1. KRbAuBr3F in Pm, no. 6: LDA calculated band gap 0.0 eV
2. ordered Mg0.5Cd0.5SnO3 in Pm, no. 6: PBEsol formation energy -1.7 eV/atom
3. Ca3NAs in P63/mmc, no. 194: HSE06 formation energy -1.0 eV/atom
4. PdIn in Pm-3m, no. 221, uniaxial [111] strain of +1.5%: r2SCAN density of states within about 0.2 eV of the Fermi level 0.313 states/eV per atom, mean Fermi velocity 11.10 10⁵ m/s, energy relative to the unstrained cell 1.341 meV/atom, uniaxial stress, positive in tension 2.000 GPa
5. MnSnF6 in Fm-3m: AM05 (remark: not the ground state) net magnetic moment 0.6 μB/atom
6. BeZnPb2As4 in I-4, no. 82: BEEF-vdW density of states within about 0.4 eV of the Fermi level 0.140 states/eV per atom
7. WNi2Cu in P4/mmm, no. 123: r2SCAN volume 12 Å³/atom
8. Al2PSb in C2/m, on the lattice of Ga2PSb: HSE12s calculated band gap 0.0 eV
9. FeSi2 in P4/mmm, no. 123, -1.6% isotropic strain within the (001) plane: SG4 (remark: without LO-TO splitting) highest zone-center phonon frequency 554 cm-1
10. scheelite-type NaBiW2O8 in I-4, no. 82: HSE06 volume 13 Å³/atom
11. SrH4O2BrCl in Cm, no. 8: PBEsol (remark: doubtful: the cell and its end members may not have kept one structure) energy of mixing from SrH4O2Br2 and SrH4O2Cl2 in the C2/m structure 0.909 meV/atom
12. GaPO4 in I-4: SG4 volume 15 Å³/atom; vs lab value: GaPO4 (P3121): volume = 12.60 Å³/atom (173 K, diffraction)
13. Ba2HgO3 in R-3m, no. 166: SCAN+rVV10 volume 22 Å³/atom
14. FrNa2AsSe4 in I-42m, no. 121: PBEsol (remark: doubtful) hole mass (harmonic mean over directions) 1.805 m_e
15. TiTaMoRu3 in P3m1, no. 156: optB86b-vdW volume 15 Å³/atom
16. ordered Sr0.5Ca0.5AgNiSi2 in C222, no. 21: PBEsol volume 17 Å³/atom
17. BaSrZnAsSb in Pm: HSE06 volume 33 Å³/atom
18. HfPtPdCu in I-4m2, no. 119: r2SCAN lowest optical phonon at the zone centre (negative if imaginary) 122.0 cm⁻¹
19. Ca2BiSb2 in Immm, no. 71, under biaxial strain of +2.4% in the (100) plane, other dimensions fixed: PBEsol lowest optical phonon at the zone centre (negative if imaginary) 51.10 cm⁻¹
20. ScAgPb in F-43m, no. 216: LDA (remark: without LO-TO splitting) highest zone-center phonon frequency 194 cm-1
21. ZnNiH3 in Pm-3m, no. 221: PET-OMat-S (machine-learned potential) lowest optical phonon at the zone centre (negative if imaginary) 84.31 cm⁻¹
22. CoNi5 in Cmmm, no. 65: HSEsol net magnetic moment 1.0 μB/atom
23. ordered Bi2Te1.5S1.5 in Pmn21, no. 31, shear strain of +0.75% between the [010] and [100] directions: rVV10 lowest optical phonon at the zone centre (negative if imaginary) 11.21 cm⁻¹
24. CaBr2 in R-3m, no. 166: TASK calculated band gap 6.2 eV
25. Ti3AuN2 in P63/mmc, no. 194: MACE-MPA-0 (machine-learned potential) formation energy -1.3 eV/atom
26. InAl2PAs2 in I-4m2, no. 119, uniaxial [110] strain of -2%: GFN1-xTB (tight binding) volume 23 Å³/atom
27. AgCdAlTe3 in Cm, no. 8: PET-OMat-S+D3(BJ) (machine-learned potential) volume 32 Å³/atom
28. CaAuCuSi2 in I-4m2, no. 119: HSE06 formation energy -0.4 eV/atom
29. Nb5Cr in Cmmm, no. 65, at 10 GPa: r2SCAN lowest optical phonon at the zone centre (negative if imaginary) 131.2 cm⁻¹
30. P2Se5 in Fdd2, no. 43: HSE06 calculated smallest direct gap 2.791 eV
31. Ca4BiTe2Br in I4/mmm, at 2 GPa: HSE06 lowest optical phonon at the zone centre (negative if imaginary) 50.75 cm⁻¹
32. Zn3STe2 in Cc, no. 9: Stillinger-Weber (force field) elastic Debye temperature 280.1 K